Formula	Space group	Case	lab value	Theory	Remark	Result
Ba₂AuP	Fm3̄m	biaxially strained by +0.75% in the (111) plane	-	DFT-r2SCAN	-	lowest optical phonon at the zone centre (negative if imaginary) 60.98 cm⁻¹; mean electronic relative permittivity 14.59; long-wavelength refractive index (mean over directions) 3.820
ordered Mg₀.₅Zn₀.₅O	P4/mmm	-	-	rigid-ion Morse (force field)	-	volume 9.3 Å³ per atom
ordered Cs₁.₅Rb₀.₅Se	P4̄m2	-	-	r²SCAN0	-	calculated band gap 3.36 eV
In7P4Sb3	R3m	-	-	PET-OMAD-S (machine-learned potential)	-	bulk modulus 52 GPa
ordered AlP₀.₇₅As₀.₂₅	R3̄m	-	-	DFT-r2SCAN	-	lattice constant a 3.592 Å; lattice constant c 35.67 Å; density 3.446 g/cm³; mean distance to the nearest neighbour 2.523 Å
LiLuRuH6	F-43m	-	-	DFT-PBEsol	-	volume 8.2 Å³ per atom
BaZn₃Al₄	P4/mmm	-	-	DFT-r2SCAN	-	volume 20.2 Å³ per atom
KSnH	Ama2	biaxially strained by -2% in the (001) plane	-	DFT-HSE06	-	lattice constant a 4.570 Å; lattice constant b 12.88 Å; lattice constant c 5.622 Å; density 3.188 g/cm³; mean distance to the nearest neighbour 2.076 Å; shortest distance from Sn to its first shell of neighbours 1.801 Å
MoAl	Cmmm	-	-	PET-OMAD-S (machine-learned potential)	-	volume 14.9 Å³ per atom
In₅PAs₂Sb₂	Imm2	+2.4% shear deformation between [100] and [001]	-	PET-MAD-S 1.6 (machine-learned potential)	-	lowest optical phonon at the zone centre (negative if imaginary) 39.96 cm⁻¹
LiBa₂AgP₂	P6̄m2	-	-	DFT-HSE06	-	calculated band gap 1.15 eV
wurtzite ZnO	P63mc	-1% biaxial strain in the (10-10) plane	ZnO (P63mc): highest zone-centre phonon 552 cm⁻¹ (the silent B1 mode, at 10 K, by inelastic neutron scattering, on a single crystal)	PET-OMAD-S (machine-learned potential)	without LO-TO splitting	top optical phonon 528 cm⁻¹
Ca₈AgPd₃	P422	-	-	DFT (LDA)	-	density of states within about 0.4 eV of the Fermi level 0.685 states/eV per atom
RbCsAg₃AuP₂	Cm	-	-	DFT-r2SCAN	-	lattice constant a 15.84 Å; lattice constant b 5.826 Å; lattice constant c 5.953 Å; density 5.152 g/cm³; mean distance to the nearest neighbour 2.702 Å; β of the conventional cell 110.0 °
K₃H₂Br	P3̄m1	-	-	DFT-PBEsol	doubtful	hole mass (harmonic mean over directions) 4.196 m_e
BaMgBiH	P3m1	-	-	DFT-HSE06	-	lattice constant a 4.823 Å; lattice constant c 5.301 Å; density 5.777 g/cm³; mean distance to the nearest neighbour 2.367 Å
YNi₂P₂	P3̄m1	in the unit cell of ScNi₂P₂	-	DFT-r2SCAN	-	resistivity from phonons at 300 K (in the basal plane) 19.53 μΩ cm; resistivity from phonons at 300 K (along c) 23.00 μΩ cm; electron-phonon coupling constant λ 0.429; electrons' mean free path at 300 K 6.533 nm
RuCo2Ni2	R-3m	+0.8% biaxial strain in the (0001) plane	-	DFT-PBEsol	-	lowest optical phonon at the zone centre (negative if imaginary) 88.12 cm⁻¹
Ba₄BiSbO₈	Cmmm	-	-	SevenNet-0+D3(BJ) (machine-learned potential)	-	energy of formation -2.35 eV per atom
RuPt	R3̄m	-	-	DFT-r2SCAN	-	volume 14.4 Å³ per atom
NbNi4Ga	C2/m	-	-	DFT-HSE06	doubtful: it relaxed to a cell whose proportions differ from the given one's by over 8%	energy of formation -0.23 eV per atom
Cd₂Zn₂S₃Se	R3m	-	-	SCAN+rVV10	-	hole mass (harmonic mean over directions) 0.356 m_e
Be₂Si₂P₃Bi	C2	-	-	DFT-r2SCAN	-	energy of formation -0.19 eV per atom
KAgSe	P6₃/mmc	-	-	N12-SX	-	calculated band gap 0.97 eV